Simulation summary

With HSE06, we obtain for the (10-10) facet of Rh₂Ga₂Ge [P-3m1, #164] (10.7 Å film) a work function of 4.55 eV.
With PBEsol, we obtain for the (110) facet of Ir₂PtNiAl₄ [P4mm, #99] (10.4 Å film) a work function of 4.98 eV.
Calculations on Ga_{Au} in Ba₄SrAu [P2₁/m, #11] (1 in 4) with PET-OMat-S (machine-learned potential) yield a substitution energy E_sub of 0.88 eV.
With r2SCAN, we obtain for In₂Al₅P₄As₃ [R3m, #160] a computed max. energy gap near EF of 1.088 eV and a computed occupied-unoccupied gap of 1.088 eV.
In experiments on CuWO4 (P-1), the ordered moment is 0.67 μB (triclinic cuproscheelite, for Cu). With SOGGA, we obtain for triclinic copper(II) tungstate (remark: not the ground state) a maximum site-projected spin moment of 0.000 μB.
With r2SCAN, we obtain for H_{O} (4-fold site) in fergusonite yttrium orthoniobate [C2/c, #15] (1 in 16) a unit-cell parameter a of 7.055 Å, a b lattice parameter of 10.97 Å, a c-axis lattice parameter of 5.084 Å, an avg. dopant–NN distance of 1.897 Å and a volume change per atom of -0.096 %.
Calculations on the (111) facet of MnIr₃ [Pm-3m, #221] (4.4 Å film) with r2SCAN yield a density of electronic states g(E) within roughly 0.2 eV on either side of the Fermi level of 0.766 states/eV per atom, a spin polarization around the Fermi energy of 36.15 % and a maximum site-projected spin moment of 4.113 μB.
Calculations on the (10-10) facet of Ni₅Si [P-62m, #189] (7.3 Å film) with PBEsol yield a work function of 4.70 eV.
With r2SCAN, we obtain for the (10-10) surface of Hf2AsP [R-3m] (5.3 Å film) a work function of 4.12 eV.
Calculations on a neutral Al vacancy in RuCo2NiAl4 [P4/mmm] (32-atom cell) with HSE06 (remark: doubtful: the average over energy may be far from the value at the Fermi level itself, and can even change the other way) yield a density of electronic states g(E) within roughly 0.4 eV on either side of the Fermi level of 0.246 states/eV per atom.
With PBEsol, we obtain for the (110) surface of GaAl4N5 [I4/m] (9.1 Å film) a surface energy per unit area of 2.23 J/m².
With PBEsol, we obtain for Mn₂Ni₅Ge [Pbam, #55] a density of electronic states g(E) within roughly 0.4 eV on either side of the Fermi level of 0.604 states/eV per atom, a spin polarization around the Fermi energy of -15.65 % and a maximum site-projected spin moment of 3.318 μB.
Calculations on Ba2LaN2 [C2/m] with r2SCAN+D3(BJ) yield a computed Eg of 0.00 eV.
With PET-OMat-S (machine-learned potential), we obtain for Co₃NiCu₃ [Imm2, #44] a wavenumber of the lowest-lying optical phonon at the Brillouin zone centre (negative if imaginary) of 78.59 cm⁻¹.
Calculations on Y substituting for Hf (3-fold site) in Hf4BiAsP2 [P-6m2] (1 in 16) with rMS-RPBEl yield a density of electronic states g(E) within roughly 0.4 eV on either side of the Fermi level of 0.338 states/eV per atom.
Calculations on the (001) facet of moly disilicide [Pnma, #62] (4.2 Å film) with HISS (remark: doubtful: it includes the strain energy of another functional's geometry) yield a surface energy per unit area of 2.93 J/m².
With sX-LDA, we obtain for BeZn₂SSe₂ [Imm2, #44] a computed Eg of 2.88 eV.
Calculations on a nanosheet of InAsS₃ with PBEsol yield an electron affinity of 4.69 eV.
Calculations on Pb_{Ga} in Li₂InGaS₄ [I-4, #82] (1 in 4) with r2SCAN (remark: doubtful) yield a total spin moment per cell of 0.111 μB and a maximum site-projected spin moment of 0.018 μB.
Calculations on V_{Ag}× in Ba₄Ag₂Ga [R-3m, #166] (28-atom cell, from the pure elements) with r2SCAN yield a formation energy of 0.63 eV.
Calculations on V_{Se}× (site 2 of 7) in W₃MoSSe₇ [Pm, #6] (24-atom cell, from the pure elements) with PET-OMat-S (machine-learned potential) (remark: doubtful: it includes the strain energy of another functional's geometry) yield a formation energy of 2.88 eV.
Calculations on Ir_{Te}× in IrAsTe [P2₁3, #198] (48-atom cell, from the pure elements) with LDA (remark: doubtful: it includes the strain energy of another functional's geometry) yield a formation energy of 3.71 eV.
Calculations on the (100) facet of Ti₂TaNi₂Al₅ [P4/mbm, #127] (4.3 Å film) with HSE06 (remark: doubtful: it includes the strain energy of another functional's geometry) yield a surface energy per unit area of 1.85 J/m².
With HSE06, we obtain for HfZr₅P₂As₂ [Cm, #8] a density of electronic states g(E) within roughly 0.4 eV on either side of the Fermi level of 0.392 states/eV per atom and an energy relative to the composition-weighted average of Hf₃PAs and Zr₃PAs in their Cmcm forms of 2.331 meV/atom.